Computed values

* LuOI [P4/nmm, no. 129]: optB86b-vdW volume 22.7 Å³ per atom [experimental value: volume 22.80 Å³/atom (293 K, diffraction)]
* SrBa2Li [P4mm, no. 99]: DFT (r2SCAN) net moment 0.04 μB per atom
* NaKS3 [Cmc2_1, no. 36]: r²SCAN+rVV10 energy of formation -0.89 eV per atom
* bastnäsite-(Y) (YCO3F): hybrid DFT (HSE06) volume 10.5 Å³ per atom
* Zn2Al2O5 [R3m]: DFT (r2SCAN) density 4.80 g/cm³, energy above competing phases 140 meV/atom, cohesive energy 5.17 eV/atom
* Bi4Nd5Te [I4/m, no. 87]: r²SCAN+rVV10 bulk modulus 59 GPa
* Co7Fe3 [P4/mmm, no. 123]: DFT (r2SCAN) energy of formation -0.12 eV per atom
* Pd6S [P-31c, no. 163]: r²SCAN+rVV10 net moment 0.00 μB per atom